Simulation summary

With DFT-LDA, we obtain for MnCoPd (space group P3m1) (remark: doubtful: it includes the strain energy of another functional's geometry) an E_form of 0.4 eV atom⁻¹. Calculations on Ag₂ZnSnTe₄ (space group I-42m, tetragonal) (-1.5% [001] uniaxial strain) with DFT-LDA yield a calculated VBM–CBM gap of 0.0 eV. With DFT (PBE), we obtain for Ba₂HfPbO₆ (space group P4/mmm, tetragonal) a compression modulus of 127 GPa. Calculations on Fe₂BiAsO₆ (space group R3, rhombohedral) (spin-restricted) with DFT (PBEsol) yield an atomic volume of 11 A^3/atom. With BLYP, we obtain for Ru₈CuAl₇ (space group I4/mmm, tetragonal) a calculated VBM–CBM gap of 0.0 eV. Calculations on Hf₄CN₂ (space group I-4m2, tetragonal) (-1.5% [110] uniaxial strain) with DFT (PBE) yield an atomic volume of 14 A^3/atom. With HSE03, we obtain for β-mercury sulfide (space group F-43m, cubic) (fixed CdS cell) a calculated VBM–CBM gap of 0.3 eV. In the lab, HgS (F-43m) shows an optical gap of 0.54 eV (film, absorption edge from transmission and reflection). Calculations on Cr₃Fe₃Sn₂ (space group P-6m2, hexagonal) with PET-OMat-S (machine-learned potential) yield a second-order elastic constant C44 of 64.97 GPa. With vdW-DF-cx, we obtain for TaTiN₂ (space group Amm2, orthorhombic) (remark: doubtful: it includes the strain energy of another functional's geometry) an E_form of -1.7 eV atom⁻¹. Calculations on ZrSi3C2Ge2 (space group Cmm2) (at 5 GPa) with DFT (PBEsol) yield a D(E) averaged from about 0.2 eV below to about 0.2 eV above EF of 0.241 states/eV per atom. Calculations on CuZnO₂ (space group P3m1, trigonal) with MACE-MPA-0 (machine-learned potential) yield an atomic volume of 12 A^3/atom. With revTPSS, we obtain for V₂TaMoS₈ (space group P-6m2, hexagonal) (+2.25% equibiaxial strain in (0001)) a D(E) averaged from about 0.4 eV below to about 0.4 eV above EF of 0.386 states/eV per atom, a spin polarization around the Fermi energy of -22.76 % and a highest spin moment of any atom of 0.856 Bohr magnetons.